Computed values

ThTlInF6 (thorium thallium indium fluoride) (space group #174), +1.5% equibiaxial strain in (0001)
functional: GGA-PBEsol
theoretical direct band gap: 2.538 eV

2H-MoTe2, +1% equibiaxial strain in (0001)
functional: HSE
theoretical direct band gap: 1.319 eV
measured: unstrained MoTe2 (P63/mmc): smallest direct gap = 1.03 eV (room-temperature photoluminescence)

CdSiO3 (space group #72)
functional: r²SCAN
theoretical direct band gap: 3.292 eV
measured: CdSiO3 (P21/c): band gap = 5.1 eV (powder, 10 K, synchrotron UV-VUV luminescence excitation edge)

Ba2InO3F (space group #129), +2% equibiaxial strain in (001)
functional: HSE
theoretical direct band gap: 4.227 eV